Calculated properties

Q: What does DFT (PBEsol) give for Mn2HfTeO8 [Cmmm] (remark: without LO-TO splitting)?
A: The top zone-centre optical mode is 748 cm^-1.

Q: What does r2SCAN meta-GGA give for HfTi3O8 [Cm] (biaxial ε_∥ = +1%, (001) plane)?
A: The a is 10.65 angstrom, the lattice parameter b is 3.884 angstrom, the cell parameter along the c axis is 7.613 angstrom, the density is 5.108 g/cm^3, the average nearest-neighbor distance ⟨d_NN⟩ is 1.944 angstrom and the shortest center-to-vertex distance in the O coordination polyhedron is 1.892 angstrom.

Q: What does MACE-MPA-0 (machine-learned potential) give for EuAgTeF [P4/nmm] (-3% uniaxial deformation along [110])?
A: The V/N is 22.5 Å³/atom.

Task: estimate the PET-MAD-S 1.6 (machine-learned potential) result for SrPtO3 [P63/mmc] (remark: without LO-TO splitting).
Answer: top zone-centre optical mode 642 cm^-1

Task: estimate the PBE0 result for γ-MgH2 [Pbcn] (+1.6% uniaxial strain along [010]).
Answer: calculated minimum direct energy gap 5.758 eV

Q: What does HSE06 hybrid DFT give for Cu2ZrS3 [Cc]?
A: The calculated VBM–CBM gap is 1.59 eV.

Task: estimate the HSE06 hybrid DFT result for hanawaltite (Hg7O3Cl2) (biaxial ε_∥ = +2%, (001) plane).
Answer: calculated VBM–CBM gap 1.85 eV

Task: estimate the rVV10 result for P2TeO8 [C2/m] (remark: doubtful: it relaxed to a cell whose proportions differ from the given one's by over 8%).
Answer: ΔE_f -1.45 eV/atom

Q: What does MVS give for Ta2OsIr2NiZn2 [C222] (at 15 GPa)?
A: The mean density of states in a window of roughly ±0.4 eV centred on E_F is 0.380 states/eV per atom.

Task: estimate the DFT (PBEsol) result for GdMnSi [P4/nmm] (biaxial ε_∥ = -0.5%, (100) plane).
Answer: net spin moment 3.07 Bohr magnetons per atom
Experimentally, unstrained GdMnSi (P4/nmm) has a saturation moment per atom of 1.667 μB (magnetisation).

Q: What does DFT-LDA give for Na2CoSe2 [Ibam] (spins 120° spiral)?
A: The calculated VBM–CBM gap is 0.00 eV.

Q: What does mBEEF give for Co3Pd [P-6m2] (remark: doubtful: it includes the strain energy of another functional's geometry)?
A: The ΔE_f is 0.02 eV/atom.

Task: estimate the MACE-MPA-0 (machine-learned potential) result for Ba3ScBi2O9 [P-3m1].
Answer: V/N 15.9 Å³/atom

Q: What does HSE06+BSE give for CH3Cl [Cmc21] (6 GPa)?
A: The ground-state direct-exciton binding energy is 2.019 eV, the energy of the first bright exciton is 6.761 eV and the 589 nm refractive index with excitonic contributions included is 1.856.

Q: What does r²SCANh give for YScIn2N4 [I-4m2]?
A: The absorption edge at α = 10 μm⁻¹ is 3.527 eV, the R(589 nm) is 23.96 %, the n(589 nm) is 2.917, the absorption index k at 589 nm is 0.000, the n(193 nm) is 2.471 and the absorption index k at 193 nm is 1.927.

Task: estimate the PET-OMat-S (machine-learned potential) result for Zr4VC3N2 [R-3m].
Answer: ΔE_f -1.19 eV/atom

Q: What does r2SCAN meta-GGA give for Cu5AgP [P4/mmm]?
A: The R(589 nm) is 59.11 %, the n(589 nm) is 2.285, the absorption index k at 589 nm is 3.400, the n(193 nm) is 1.233 and the absorption index k at 193 nm is 1.615.

Task: estimate the SevenNet-0 (machine-learned potential) result for Ca5Au4Pb [P4/mmm].
Answer: C44 14.87 GPa, Poisson's ratio (Voigt–Reuss–Hill average) 0.358, v_L (polycrystal) 2.755 km s⁻¹, v_t (polycrystal) 1.296 km s⁻¹ and Debye temperature from elastic constants 147.3 K

Task: estimate the DFT (PBEsol) result for SrCaF4 [P4/mmm] (biaxial ε_∥ = -1%, (001) plane).
Answer: calculated minimum direct energy gap 7.019 eV

Task: estimate the mBEEF result for TiRhCo2 [P4/mmm] (remark: doubtful: a missing or small moment may come from starting with too little spin, or none).
Answer: V/N 12.0 Å³/atom

Task: estimate the TM result for RbNaSc2S4 [P-6m2].
Answer: V/N 21.9 Å³/atom

Q: What does r2SCAN meta-GGA give for Na2Li2TaO4 [C2/m]?
A: The V/N is 11.7 Å³/atom.

Q: What does r2SCAN meta-GGA give for SrMg2Hg2 [I4/mmm] (biaxial ε_∥ = +2.4%, (100) plane) (remark: doubtful: the k-mesh, or the interpolation on it, may be too coarse)?
A: The out-of-plane strain normal to (100) is -5.180 %.

Task: estimate the HSE06 hybrid DFT result for Mn2CoMg [F-43m] (remark: not the ground state).
Answer: net spin moment 2.31 Bohr magnetons per atom